{"compound": "BiCoMn6O12", "space_group": "P1, no. 1", "method": "PBE+U", "magnetic moment per atom [μB per atom]": 1.30}
{"compound": "La4NiO8Pd", "space_group": "C2/m, no. 12", "method": "PBE", "remark": "not the ground state", "lattice parameter a [Å]": 13.44, "lattice parameter b [Å]": 3.930, "c [Å]": 8.108, "mass per unit volume [g/cm³]": 6.689, "average distance from each atom to its closest neighbor [Å]": 2.145, "lattice angle β of the conventional cell [deg]": 100.1}
{"compound": "fluorite-type tin(IV) oxide", "space_group": "Fm-3m, no. 225", "method": "PBE", "average distance from each atom to its closest neighbor [Å]": 2.221, "lattice parameter a [Å]": 5.129, "⟨dNN⟩ (Sn site, 8-fold coordination) [Å]": 2.221}
{"compound": "BiBr2CrS2", "space_group": "Pmm2, no. 25", "system": "+3.6% strain along [010], no Poisson relaxation", "method": "rev-vdW-DF2", "magnetic moment per atom [μB per atom]": 0.50}
{"compound": "Co3Ge2SiTi3", "space_group": "P-62m, no. 189", "system": "ε_biax = -1% in the (0001) plane", "method": "MACE-MPA-0 (machine-learned potential)", "V/N [Å³/atom]": 13.4}
{"compound": "Hg2S2SeZn", "space_group": "P3m1, no. 156", "method": "r2SCAN", "E_f [eV per atom]": -0.44}
{"compound": "LaO6Sc2Y", "space_group": "P-3m1, no. 164", "method": "PBE0", "calculated VBM–CBM gap [eV]": 5.65}
{"compound": "Ba2LaNbO6", "space_group": "Amm2, no. 38", "system": "at 7.5 GPa", "experimental value": "Ba2LaNbO6 (C2/m) at ambient pressure: volume = 15.61 Å³/atom (300 K, diffraction)", "method": "r2SCAN", "V/N [Å³/atom]": 16.3}
{"compound": "chalcopyrite zinc silicon diarsenide", "system": "ε_biax = -1% in the (100) plane", "method": "PBEsol", "remark": "doubtful", "average in-plane stress (tensile positive) [GPa]": -1.417}
{"compound": "LiMn3NaO6", "space_group": "C2, no. 5", "method": "PBEsol+U", "magnetic moment per atom [μB per atom]": 0.45}
{"compound": "AlGa2N3", "space_group": "Cmc2_1, no. 36", "system": "ε_biax = -0.8% in the (001) plane", "method": "LDA", "electron effective mass m* [mₑ]": 0.24}
{"compound": "BaHf2O6Sr", "space_group": "P4/mmm, no. 123", "method": "HSEsol", "calculated VBM–CBM gap [eV]": 5.02}